DFT results

HSE06 hybrid DFT run on rock-salt NaBr, based on the r²SCAN-rVV10 crystal structure finished: computed least direct gap = 5.50 eV; vs measured: band gap = 7.5 eV (rock-salt, approximate)
DFT (PBEsol) run on rhombohedral AlPrO3 finished: elastic constant C33 = 396 GPa, elastic constant C44 = 125 GPa, elastic constant C66 = 106 GPa
B3LYP run on rutile MnF2 (space group P42/mnm), on the r2SCAN+U structure finished: computed least direct gap = 4.92 eV; vs measured: band gap = 9.0 eV (rutile)
LAK run on Rh3Ce (space group Pm-3m) finished: lattice constant a = 4.113 Å; vs measured: a = 4.037 Å (Cu3Au type)
RPBE run on CrK2O4 (space group Pnma) (remark: it relaxed far from the starting structure) finished: highest phonon at Γ with LO-TO splitting = 933 cm⁻¹
r2SCAN+D3 run on V4O7 (space group P-1) finished: lattice constant a = 5.525 Å, lattice constant b = 6.746 Å, lattice constant c = 6.950 Å, cell angle α = 64.44 degrees, cell angle β = 70.33 degrees, cell angle γ = 75.21 degrees; vs measured: a = 5.504 Å (four-circle X-ray diffraction, on the paper's own axes)
r2SCAN0 run on In2Li2SiSe6 (space group Cc) finished: volume = 25.6 Å³/atom; vs measured: volume = 25.07 Å³/atom (296 K, diffraction)
HSEsol run on fluorite-type CoSi2 finished: volume = 12.2 Å³/atom; vs measured: volume = 12.87 Å³/atom (diffraction)
vdW-DF3-opt2 run on hcp Sc (space group P63/mmc) finished: volume = 23.8 Å³/atom; vs measured: volume = 25.00 Å³/atom (diffraction)
HSE06 hybrid DFT run on HoFeO3 (space group Pnma) (remark: in its own antiferromagnetic order; 4f moments left out) finished: net magnetic moment = 0.00 μB/atom; vs measured: saturation moment per atom = 0.0082 μB (orthoferrite, in a saturating field, weak ferromagnetic moment of canted antiferromagnet)
HSEsol run on Ti5Ge3 (space group P63/mcm) finished: net magnetic moment = 0.00 μB/atom
vdW-DF2 run on hcp Y (space group P63/mmc) finished: volume = 33.6 Å³/atom; vs measured: volume = 33.79 Å³/atom (diffraction)
optB86b-vdW run on ZrLa2S5 (space group Pnma) finished: formation energy = -2.15 eV/atom
HSE06 hybrid DFT run on orthorhombic SiP (space group Cmc21), based on the r²SCAN-rVV10 crystal structure finished: computed least direct gap = 1.98 eV; vs measured: band gap = 1.71 eV
r2SCAN0 run on FeB-type HfSi (space group Pnma) finished: lattice constant a = 6.860 Å, lattice constant b = 3.762 Å, lattice constant c = 5.217 Å; vs measured: a = 6.889, b = 3.772, c = 5.223 Å (diffraction, on the paper's own axes)
r2SCAN meta-GGA run on Ti10SrBa9O30 (space group P4) finished: electronic permittivity = 5.47